Simulation summary

HfCl4 (P2/c), -1% uniaxial strain along [001] | PBE+D3(BJ) | ΔE vs. the undeformed cell 0.370 meV/atom | axial stress under uniaxial loading (tensile positive) -0.349 GPa
NbSSe (P-3m1, No. 164), P-3m1 atomic arrangement with 10% mixed pairs | PBE+D3(BJ) | atomic volume 19.9 Å³ per atom
MgCu2O4 (Fd-3m, No. 227) | DFT-PBE | density of states within about 0.4 eV of the Fermi energy 0.390 states/eV per atom | spin polarisation in the vicinity of the Fermi level 2.86 % | largest single-site spin moment (m_max) 0.877 μB
In2NiAg (F-43m, No. 216) | DFT-PBE | calculated electronic band gap 0.00 eV
Mo3Sb7 (Im-3m), at 1 GPa | DFT-PBE | length of lattice vector a 9.636 Å | ρ 8.464 g/cm³ | mean NN distance 2.819 Å | minimum distance from Mo to its nearest neighbors 2.806 Å | distance from Mo to its farthest first-shell neighbor 3.037 Å | volume change -0.909 %; vs measured: Mo3Sb7 (cubic Ir3Ge7-type, Im-3m) at ambient pressure: a = 9.569 Å (300 K, powder X-ray diffraction)
SnPbGe2 (P3m1, No. 156) | PET-OMAD-S (machine-learned potential) | formation enthalpy 0.16 eV atom⁻¹
InGa5Te5Se, ultrathin sheet, isotropic in-plane strain of +0.75% | HSE06@PBE (remark: doubtful) | ionisation energy 5.64 eV
Re2Co4TlGa (R-3m, No. 166), at the lattice parameters of Mn2Co4TlGa | DFT-PBE | magnetization M 0.47 μB/atom
CrZr2N3 (I4/mmm, No. 139) | MACE-MPA-0 (machine-learned potential) | second-order elastic constant C44 80.72 GPa | VRH Poisson's ratio 0.300 | longitudinal sound velocity v_l (polycrystalline) 7.454 km/s | v_t (polycrystal) 3.982 km/s | Θ_D (elastic) 589.1 K
molybdenum(IV) selenide, ultrathin sheet | revPBE+SOC | calculated lowest direct bandgap 1.287 eV
CoRu3Ge2Si2 (Pm, No. 6) | DFT-PBEsol | average distance from the Ru site to its 10 nearest neighbors 2.641 Å
La2Sb (I4/mmm, No. 139), (001) plane strained biaxially by +1% | DFT-PBE | length of lattice vector a 4.700 Å | c 18.12 Å | ρ 6.632 g/cm³ | mean NN distance 3.328 Å | minimum distance from Sb to its nearest neighbors 3.330 Å | distance from Sb to its farthest first-shell neighbor 3.428 Å; vs measured: unstrained La2Sb (I4/mmm): a = 4.629, c = 18.098 Å (diffraction), density = 6.87 g/cm³ (298 K, X-ray density)
monoclinic indium(II) selenide | PBE+D3(BJ) | formation enthalpy -0.48 eV atom⁻¹; vs measured: InSe (phase not stated): formation enthalpy = -118 kJ/mol, or -0.6115 eV/atom (powder, 298.15 K, uncertainty 13 kJ/mol, auxiliary data not documented, oxygen combustion calorimetry)
CdPdAl2 (Fm-3m, No. 225) | DFT-r2SCAN | lowest zone-centre optic mode frequency (negative when imaginary) 62.89 cm-1
tetragonal BaTiO3 (P4mm), +0.8% biaxial strain in the (100) plane | PET-OMAD-S (machine-learned potential) | lowest zone-centre optic mode frequency (negative when imaginary) -160.8 cm-1
ordered Nb0.25Ta0.75Si (Pmm2, No. 25) | DFT-PBEsol | formation enthalpy -0.37 eV atom⁻¹